According to DFT-PBE, a Pb dopant on an Al site in MoSi2-type Cr₂Al (1 in 9) has a density of states within about 0.4 eV of the Fermi level of 0.804 states/eV per atom.
According to PBE+D3(BJ), a neutral N-site vacancy (site 1 of 4) in In₃AlN₄ in No. 6 (32-atom cell, from the pure elements) (remark: doubtful: it includes the strain energy of another functional's geometry) has a formation energy of 2.6 eV.
According to DFT-PBE, the (110) surface of VCo2Sn in Fm-3m (4.3 Å film) (remark: doubtful) has a magnetic moment of 0.1 μB per atom.
According to SevenNet-l3i5+D3(BJ) (machine-learned potential), Cl substituting for O in antiperovskite Ca3PbO in Pm-3m (1 in 7) has a substitution energy of 3.0 eV.
According to AM05, a neutral Ge-site vacancy (site 3 of 4) in Ge₂Si in No. 12 (36-atom cell, Si-rich) (remark: doubtful: it includes the strain energy of another functional's geometry) has a formation energy of 2.6 eV.
According to DFT-PBE, InGa₂Al₂Sb₅ in No. 8 has a formation energy of -0.2 eV per atom.
According to PBE+D3(BJ), a neutral vanadium-on-W antisite in WVSe₄ in No. 187 (24-atom cell) has a density of states within about 0.4 eV of the Fermi level of 0.416 states/eV per atom, a spin polarisation near the Fermi level of -13.97 %, a net spin moment of the cell of 3.347 μB and a largest spin moment on one atom of 0.852 μB.
At the MACE-MPA-0 (machine-learned potential) level, Ba₂GeSi in No. 38 shows a shear modulus (Hill average) of 16.18 GPa, a Young's modulus (Hill average) of 41.06 GPa, a Poisson's ratio (Hill average) of 0.269, a longitudinal speed of sound in a polycrystal of 3.272 km/s, a transverse speed of sound in a polycrystal of 1.839 km/s and an elastic Debye temperature of 190.8 K.
According to HSE06@PBE, t-ZrO₂(100) (9.0 Å film) has a calculated smallest direct gap of 4.902 eV. Experimentally, ZrO2 (tetragonal, P42/nmc) has a smallest direct gap of 5.87 eV (film, nanostructure, 5 nm layers in Al2O3 nanolaminate, Al2O3 absorption subtracted, optical transmission and reflection).
According to DFT-PBEsol, chalcopyrite-type ZnSnSb₂(110) (4.4 Å film) has a calculated smallest direct gap of 0.822 eV. Measurements on bulk ZnSnSb2 (I-42d) find a band gap of 0.4 eV.
According to DFT-PBEsol, cubic CdS(110) in No. 216 (12.4 Å film) has an ionization energy of 6.0 eV. Measurements on CdS (phase not stated) find an ionisation energy of 6.7 eV (single crystal, (110) face, 1x1 surface).
According to DFT (r2SCAN), KNa5Sb2 in P3m1 has a hole mass (harmonic mean over directions) of 0.747 m_e and an energy of mixing from Na3Sb and K3Sb in the P63/mmc structure of 9.307 meV/atom.
According to MACE-MPA-0 (machine-learned potential), a neutral Bi-site vacancy in Pt₃Bi₂S₂ in No. 199 (28-atom cell, from the pure elements) has a formation energy of 1.2 eV.
At the DFT-PBEsol level, a (100)-oriented slab of WMoGe₂Si₂ (about 8 Å thick (on the ordered crystal's own axes), with V for the outermost Ge) shows a density of states within about 0.2 eV of the Fermi level of 0.788 states/eV per atom, a spin polarisation near the Fermi level of 19.28 % and a largest spin moment on one atom of 0.896 μB.
At the DFT (LDA) level, a neutral Ge-site vacancy (site 5 of 9) in Ge₉Si in No. 8 (30-atom cell) (remark: doubtful) shows a net spin moment of the cell of 0.000 μB.
According to DFT-PBEsol, a (112̄0)-oriented slab of TiS (about 11 Å thick, with Te for the outermost S) has a mean distance to the nearest neighbour of 2.469 Å, a height between the outermost atoms of 10.89 Å and a distance from a replaced site to the nearest atom of the rest of the film of 2.773 Å.
According to DFT-PBE, NaCl-type HfC has a density of states within about 0.2 eV of the Fermi level of 0.138 states/eV per atom.
According to DFT-PBEsol, the (001) surface of TaSi2 in I4/mmm (16.3 Å film) has a work function of 4.2 eV. In the lab, TaSi2 (P6422) shows a work function of 4.75 eV.
According to revPBE, the (100) surface of NaLiAsPN4 in I-4 (12.4 Å film) (remark: doubtful: it includes the strain energy of another functional's geometry) has a surface energy of 1.5 J/m².
According to DFT-PBEsol, CaAgAs in No. 189 has a volume of 21 Å³ per atom. Experiment gives it a volume of 21.32 Å³/atom (diffraction).
According to DFT-PBE, a (001)-oriented slab of KO₄Cl (about 7 Å thick) has an ionization energy of 7.4 eV.
According to PBE+D3, a N dopant on an O site (2-fold site) in Al₂H₃P₃O₉ in No. 176 (1 in 18) has a net spin moment of the cell of 1 μB and a largest spin moment on one atom of 0.859 μB.
At the DFT-PBEsol level, a Bi dopant on a Se site in CdHgSe₂ in No. 115 (6.25% Bi) (remark: doubtful: the moment doesn't fit the electron count, so bands are partly filled on this k-mesh) shows a net spin moment of the cell of 0.587 μB and a largest spin moment on one atom of 0.096 μB.
According to MACE-MPA-0 (machine-learned potential), the (001) surface of MnSe in Fm-3m (5.2 Å film) (remark: not the ground state) has a surface energy of 0.2 J/m².
At the DFT-PBE level, Ni₂AlSb in No. 31 shows a lattice constant a of 3.863 Å, a lattice constant b of 5.688 Å, a lattice constant c of 5.441 Å, a density of 7.393 g/cm³, a mean distance to the nearest neighbour of 2.482 Å and a shortest distance between two atoms of 2.424 Å.
According to DFT-PBE, YScN₂(110) in No. 123 (9.4 Å film) (remark: doubtful: it includes the strain energy of another functional's geometry) has a surface energy of 0.9 J/m².
At the DFT (r2SCAN) level, neutral interstitial N in ScGaAlN₃ in No. 156 (36-atom cell) shows a calculated gap between filled and empty levels of 1.055 eV.
According to DFT-PBEsol, spinel Y2MgS4 in Fd-3m has a formation energy of -1.9 eV per atom.
According to HSE03, Ge₂STe(010) in No. 8 (6.0 Å film) has an ionization energy of 5.0 eV.
At the AM05 level, a Sb dopant on a Ge site (site 2 of 5) in SnGe₄ in No. 119 (6.25% Sb) shows a density of states within about 0.4 eV of the Fermi level of 0.173 states/eV per atom.
According to MACE-MPA-0 (machine-learned potential), Sc substituting for Zr in Zr2Si in I4/mcm (1 in 16) has a substitution energy of 0.4 eV.
According to DFT-PBEsol, the (11-20) surface of KO3Br in R3m (5.9 Å film) has a mean distance to the nearest neighbour of 1.878 Å, a distance between the film's outermost nuclei of 4.863 Å and a shortest distance between two atoms of 1.663 Å.